DFT results

| crystal | symmetry | system | theory | remark | result | measured |
|---|---|---|---|---|---|---|
| AlInScN3 | P3m1, No. 156 | - | DFT-LDA | - | direction-averaged hole mass m_h (harmonic mean) 0.705 m0 | - |
| MgSnO2 | P4/nmm, No. 129 | - | MACE-MPA-0 (machine-learned potential) | doubtful: it includes the strain energy of another functional's geometry | heat of formation -1.94 eV atom⁻¹ | - |
| ZrGeSiO6 | P2, No. 3 | - | SevenNet-l3i5 (machine-learned potential) | - | cell volume per atom 18.7 Å3/atom | - |
| Ag2VF6 | P-3m1 | - | r2SCAN meta-GGA | doubtful: it includes the strain energy of another functional's geometry | heat of formation -2.16 eV atom⁻¹ | - |
| STO | Amm2, No. 38 | (010)-plane biaxial strain: +1% | r2SCAN meta-GGA | - | calculated band gap E_g 2.21 eV | unstrained SrTiO3 (perovskite): band gap = 3.2 eV (indirect, approximate) |
| ordered Mg2Si0.5Ge0.5 | P4/mmm, No. 123 | -1.5% strain applied along the [100] axis | PET-MAD-S 1.6+D3(BJ) (machine-learned potential) | without LO-TO splitting | highest Γ-point phonon frequency 346 1/cm | - |
| TaSbO5 | I4mm, No. 107 | - | DFT (PBE) | - | CBM effective mass 0.87 m0 | - |
| cobalt monoxide | P4_2/mmc, No. 131 | - | DFT-LDA | - | cell volume per atom 8.9 Å3/atom | CoO (Fm-3m): volume = 9.65 Å³/atom (diffraction) |